DFT results

tetragonal AlGaS5 (I-4, no. 82) by DFT (r2SCAN) -> volume 21.2 Å^3/atom
monoclinic Li6YLuAs4 (C2/m, no. 12) by PET-OMAD-S (machine-learned potential) -> volume 16.9 Å^3/atom
trigonal Hf2TaSe4Te2 (P3m1, no. 156) by rVV10 -> volume 26.5 Å^3/atom
monoclinic Na2AcYS4 (P2/m, no. 10) by PET-MAD-S 1.6 (machine-learned potential) -> volume 24.9 Å^3/atom
GaNbO4 (I-4) by DFT-LDA -> volume 24.9 Å^3/atom [measured: GaNbO4 (C2): volume = 12.59 Å³/atom (diffraction)]
monoclinic InGa3NAs3 (Pm, no. 6), +1% biaxial strain parallel to (010) by hybrid DFT (HSE06) -> volume 21.0 Å^3/atom
orthorhombic MoFe4 (Fmmm, no. 69) by r2SCAN+rVV10 -> volume 12.3 Å^3/atom
Ca2SnO4 (Pbam) by MACE-MPA-0 (machine-learned potential) -> volume 13.5 Å^3/atom [measured: volume = 13.02 Å³/atom (diffraction)]
Na2CsNbO4 (I-42m), -2% biaxial strain in the (001) plane by BLYP+D3(BJ) -> volume 17.3 Å^3/atom
NaCl-type LaO by CHGNet 0.3.0 (machine-learned potential) -> volume 17.4 Å^3/atom
tetragonal Rb4TlF5 (I4, no. 79) by WC -> volume 22.0 Å^3/atom
cubic TaW2Ru (F-43m, no. 216) by vdW-DF -> volume 16.5 Å^3/atom
orthorhombic Ag2NaLiZn2Se4 (C222, no. 21) by optB88-vdW -> volume 30.3 Å^3/atom
tetragonal GeSiC2 (P-4m2, no. 115) by DFT (r2SCAN) -> volume 11.1 Å^3/atom
orthorhombic HfGeO4 (Cmmm, no. 65) by rSCAN -> volume 10.9 Å^3/atom [measured: HfGeO4 (I41/a): volume = 10.34 Å³/atom (diffraction)]
baddeleyite-type NbNO (P21/c, no. 14) by ωB97X -> volume 10.7 Å^3/atom [measured: volume = 10.65 Å³/atom (diffraction)]
trigonal SiP (P-3m1, no. 164), -1% biaxial strain parallel to (0001) by optB88-vdW -> volume 20.9 Å^3/atom [measured: unstrained SiP (Cmc21): volume = 20.64 Å³/atom (293 K, diffraction)]
TiSi3C4 (R3m) by MACE-MPA-0 (machine-learned potential) -> volume 11.2 Å^3/atom
monoclinic Sn5GeSi3C (Cm, no. 8) by optB88-vdW -> volume 26.0 Å^3/atom
tetragonal Li2AcBSe4 (I-42m, no. 121) by r2SCAN+D3(BJ)-ATM -> volume 21.6 Å^3/atom
orthorhombic SiS2, uniaxial strain ∥ [010]: -2.25% by rev-vdW-DF2 -> volume 24.0 Å^3/atom [measured: unstrained SiS2 (Ibam): volume = 24.65 Å³/atom (diffraction)]
tetragonal LaMo2Si2C (P4/mmm, no. 123), uniaxial strain ∥ [110]: +1.6% by PET-OMAD-S (machine-learned potential) -> volume 16.1 Å^3/atom
rhombohedral Cd2HgBe2S5 (R3m, no. 160) by DFT (PBEsol) -> volume 20.3 Å^3/atom
rhombohedral KInCl2 (R-3m, no. 166) by DFT (PBEsol) -> volume 38.5 Å^3/atom
rhombohedral TlBiS2 (R-3m, no. 166), under 2 GPa pressure by DFT (r2SCAN) -> volume 26.2 Å^3/atom [measured: TlBiS2 (R-3m) at ambient pressure: volume = 26.59 Å³/atom (295 K, diffraction)]
tetragonal Ag3ZnIn2 (P4/mmm, no. 123) by r2SCAN+SOC -> volume 18.8 Å^3/atom
rhombohedral BaCaIrGa (R3m, no. 160) by r2SCAN+SOC -> volume 32.8 Å^3/atom
GaAlS3 (Cc), +1% uniaxial strain along [001] by PET-OMat-S (machine-learned potential) -> volume 22.9 Å^3/atom
cubic IrPdSi (F-43m, no. 216) by PET-OMat-S (machine-learned potential) -> volume 15.2 Å^3/atom
hexagonal Y3PdIn2Al3 (P-62m, no. 189) by DFT-LDA -> volume 20.7 Å^3/atom
ZnCd2C3N6 (C2/m), +1% biaxial strain in the (010) plane by optPBE-vdW -> volume 12.9 Å^3/atom
orthorhombic AlSc2In (Cmcm, no. 63) by DFT (r2SCAN) -> volume 20.8 Å^3/atom